Computed values

When CoPSe (P21/c, No. 14) (at 6 GPa) is calculated with HSEsol, the calculated E_g is 0.86 eV.

When Mg2SnSi2O8 (C2/m) (on the lattice of Mg2SnGe2O8) is calculated with OFR2 (remark: doubtful), the directional harmonic mean hole mass ⟨1/m_h*⟩⁻¹ is 2.666 mₑ.

We ran WC on the vanadium molybdenum oxide V2MoO6 (P-31m, No. 162) (on the lattice of Nb2MoO6) and found that its magnetic moment per atom is 0.44 μB per atom.

When the scandium indium telluride ScIn2Te4 (R-3m, No. 166) is calculated with rev-vdW-DF2, the formation energy per atom is -0.56 eV atom⁻¹.

When Ag7Pb3 intermetallic (C2/m, No. 12) (at 7.5 GPa) is calculated with r2SCAN, the V/N is 19.1 Å³ per atom.

When the silver vanadium oxide AgVO3 (R-3, No. 148) is calculated with HSE06, the calculated E_g (direct) is 2.902 eV and the median ħω of optical transitions is 6.470 eV.

When HfTaTeSSe2 (Pm) (-1.2% biaxial strain in the (001) plane) is calculated with HSE06, the calculated E_g is 0.00 eV.

We ran WC on RbCuMnTe2 (I-4m2) and found that its magnetic moment per atom is 0.99 μB per atom.

When VAl4 intermetallic (I4/m, No. 87) is calculated with HSE12s, the D(E) averaged from about 0.2 eV below to about 0.2 eV above E_F is 0.379 states/eV per atom.

We ran GFN1-xTB (tight binding) on the indium gallium arsenide InGaAs2 (P3m1, No. 156) (+1.6% biaxial strain in the (10-10) plane) and found that its V/N is 25.8 Å³ per atom.

We ran PBEsol on the copper zinc zirconium selenide Cu2ZnZrSe4 (Aem2, No. 39) and found that its formation energy per atom is -0.53 eV atom⁻¹.

When Mo3V (Cmcm) is calculated with PET-OMat-S (machine-learned potential) (remark: without LO-TO splitting), the highest Γ-point phonon frequency is 289 cm⁻¹.

When the cadmium mercury oxide CdHgO2 (P4/nmm, No. 129) is calculated with r2SCAN, the D(E) averaged from about 0.2 eV below to about 0.2 eV above E_F is 0.104 states/eV per atom.

We ran r2SCAN-L on TiMn2Ga intermetallic (Fm-3m, No. 225) (remark: doubtful) and found that its V/N is 13.1 Å³ per atom.

When the calcium gallium oxide Ca2Ga2O5 (Ima2, No. 46) is calculated with HSEsol, the photon energy at which the absorption coefficient reaches 10 μm⁻¹ is 5.459 eV, the reflectivity R(λ = 589 nm) is 8.970 %, the refractive index at a wavelength of 589 nm is 1.855, the extinction coefficient κ (λ = 589 nm) is 0.000, the refractive index at a wavelength of 193 nm is 2.157 and the extinction coefficient κ (λ = 193 nm) is 0.265.

We ran SevenNet-0 (machine-learned potential) on Hg5Se4Te (R3m, No. 160) and found that its shear modulus (VRH average) is 8.41 GPa, its Young's modulus (Voigt–Reuss–Hill average) is 23.58 GPa, its elastic stiffness coefficient c11 is 52.73 GPa, its elastic stiffness coefficient c12 is 33.73 GPa, its elastic stiffness coefficient c13 is 31.77 GPa and its elastic stiffness coefficient c33 is 57.63 GPa.

When a two-dimensional structure of BiSbTe3 (+4% uniaxial strain along a shortest lattice vector) is calculated with PET-OMat-S (machine-learned potential), the total energy per atom referenced to zero strain is 7.089 meV/atom and the uniaxial stress (tension positive) is 1.652 N/m.

We ran r2SCAN on the chromium bismuth telluride CrBi4Te7 (C2/m, No. 12) (+1.6% biaxial strain in the (010) plane) and found that its D(E) averaged from about 0.4 eV below to about 0.4 eV above E_F is 0.171 states/eV per atom, its spin polarization P close to the Fermi level is 85.27 %, its largest local magnetic moment (spin contribution) is 3.847 Bohr magnetons, its total energy per atom referenced to zero strain is 2.421 meV/atom and its ⟨σ_∥⟩ (tension positive) is 0.679 GPa.

When Sc2PAlO6 (R3, No. 146) is calculated with r2SCAN (remark: doubtful), the electron band mass is 3.28 mₑ.

When AgGaS2 (P3m1) (+1.5% uniaxial strain along [11-20]) is calculated with HISS, the calculated E_g is 2.03 eV. In experiments on unstrained AgGaS2 (I-42d), the band gap is 2.58 eV.

When PtCu2 intermetallic (P-3m1, No. 164) is calculated with LAK, the formation energy per atom is -0.14 eV atom⁻¹.

We ran PBEsol on the copper gallium oxide CuGaO2 (Pna21, No. 33) (-1.6% biaxial strain in the (010) plane) and found that its V/N is 11.5 Å³ per atom. As measured, unstrained CuGaO2 (Pna21) has a volume of 11.90 Å³/atom (293 K, diffraction).

When NaCl-type SrO is calculated with LDA, the shear modulus (VRH average) is 63.71 GPa, the Young's modulus (Voigt–Reuss–Hill average) is 158.7 GPa, the elastic stiffness coefficient c11 is 207.8 GPa, the elastic stiffness coefficient c12 is 51.78 GPa and the elastic stiffness coefficient c44 is 55.65 GPa. In the lab, it shows a shear modulus of 58.72 GPa (rock salt, single crystal, 300 K, Hill average from single-crystal constants, ultrasonic pulse), a Young's modulus of 143 GPa (cubic, 293 K, polycrystal average from single-crystal data), a C11 of 160.1 GPa (rock salt, single crystal), a C12 of 45 GPa (ultrasonic pulse-echo) and a C44 of 59.5 GPa (single crystal, 200 K).

We ran PET-MAD-S 1.6 (machine-learned potential) on SrIr2P2 (I4/mmm) (+1.5% uniaxial strain along [110]) and found that its total energy per atom referenced to zero strain is 2.862 meV/atom and its uniaxial stress (+ tensile, − compressive) is 3.079 GPa.

When cubic KTaO3 is calculated with DD-PBE0, the calculated E_g (direct) is 4.294 eV. Experimentally, it has a smallest direct gap of 4.15 eV (295 K, spectroscopic ellipsometry).

When γ-Cu9In4 (at 5 GPa) is calculated with PET-OMAD-S (machine-learned potential), the V/N is 13.7 Å³ per atom.

We ran DD-RSH-CAM on Mg4Zn4S7Se (P3m1, No. 156) (-3% biaxial strain in the (10-10) plane) and found that its calculated E_g (direct) is 3.758 eV.

When NaCl-type SnSe (+0.75% biaxial strain in the (111) plane) is calculated with revM06, the total energy per atom referenced to zero strain is -0.119 meV/atom and the ⟨σ_∥⟩ (tension positive) is 0.479 GPa.

When Hf2TaCo9 intermetallic (R-3m, No. 166) is calculated with PBEsol, the V/N is 12.1 Å³ per atom.

When the chromium silicide CrSi (P213, No. 198) (+1.5% biaxial strain in the (110) plane) is calculated with vdW-DF (remark: doubtful: the average over energy may be far from the value at the Fermi level itself, and can even change the other way), the D(E) averaged from about 0.2 eV below to about 0.2 eV above E_F is 1.077 states/eV per atom.

We ran SevenNet-l3i5 (machine-learned potential) on Al2SSeTe (Cm, No. 8) and found that its shear modulus (VRH average) is 15.65 GPa, its Young's modulus (Voigt–Reuss–Hill average) is 38.63 GPa, its Hill-averaged Poisson ratio is 0.234, its polycrystalline longitudinal sound velocity is 3.566 km/s, its transverse wave speed c_T in a polycrystalline solid is 2.101 km/s and its Debye temperature Θ_D from the average sound velocity is 229.9 K.

When the cesium silver cadmium fluoride CsAg2CdF5 (Immm, No. 71) is calculated with LDA (remark: doubtful), the directional harmonic mean hole mass ⟨1/m_h*⟩⁻¹ is 2.463 mₑ.